With MACE-MPA-0 (machine-learned potential), we obtain for CrRh4 (I4/m) a C44 of 174.4 GPa, a Poisson's ratio from the Hill-averaged bulk and shear moduli of 0.270, a polycrystalline longitudinal elastic wave velocity vl of 6.328 km s⁻¹, a S-wave velocity of the polycrystalline material of 3.550 km s⁻¹ and a ΘD (elastic) of 490.1 K.
Calculations on In4Al2N5As (P3m1, no. 156) with MACE-MPA-0 (machine-learned potential) (remark: doubtful: it includes the strain energy of another functional's geometry) yield an E_f of -0.28 eV/atom.
Calculations on LiO4Cl (P42/nmc, no. 137) with MACE-MPA-0 (machine-learned potential) yield an E_f of -0.69 eV/atom. Experiment gives LiO4Cl (Pnma) a formation enthalpy of -380.7 kJ/mol (298 K).
Calculations on Zn2Cd3S3Se2 (Imm2, no. 44) with DFT-HSE06 yield a calculated Eg of 1.97 eV.
With DFT-r2SCAN, we obtain for Sr3SiO (Pnma) (+2.25% shear strain between [100] and [010]) a calculated direct band gap of 0.589 eV. In the lab, unstrained Sr3SiO (Pnma) shows a band gap of 0.84 eV (powder, diffuse reflectance).
Calculations on C12H8N2Te4 (P-1) (+2% biaxial strain in the (001) plane) with HSE06+D3(BJ) yield a calculated Eg of 0.00 eV.
With DFT-r2SCAN, we obtain for ZrAl2 (P6222) (on the lattice of ZrSi2) a mean distance to the closest neighbouring atom of 2.704 Å and an average distance from the Al site to its 14 nearest neighbors of 2.987 Å.
With DFT-r2SCAN, we obtain for the tin oxide SnO2 (C2/m, no. 12) a calculated Eg of 1.99 eV. Measurements on SnO2 (phase not stated) find a band gap of 3.6 eV (bulk, approximate).
With HSE06+D3, we obtain for the barium strontium bismuth oxide BaSrBi4O8 (Cm, no. 8) (remark: doubtful: this method may have relaxed the cell to another structure than the given one) an average volume per atom of 20.0 Å³/atom.
With SOGGA11, we obtain for As2S3 (P21/m) (on the lattice of Sb2S3) (remark: doubtful) an electron effective mass m* of 0.15 m_0.
With DFT-r2SCAN, we obtain for the titanium platinum sulfide TiPt2S6 (P-31m, no. 162) a calculated direct band gap of 1.036 eV.
With DFT-r2SCAN, we obtain for the bismuth iron oxide BiFeO3 (R3c, no. 161) (remark: not the ground state; doubtful: it includes the strain energy of another functional's geometry) an E_f of -1.32 eV/atom.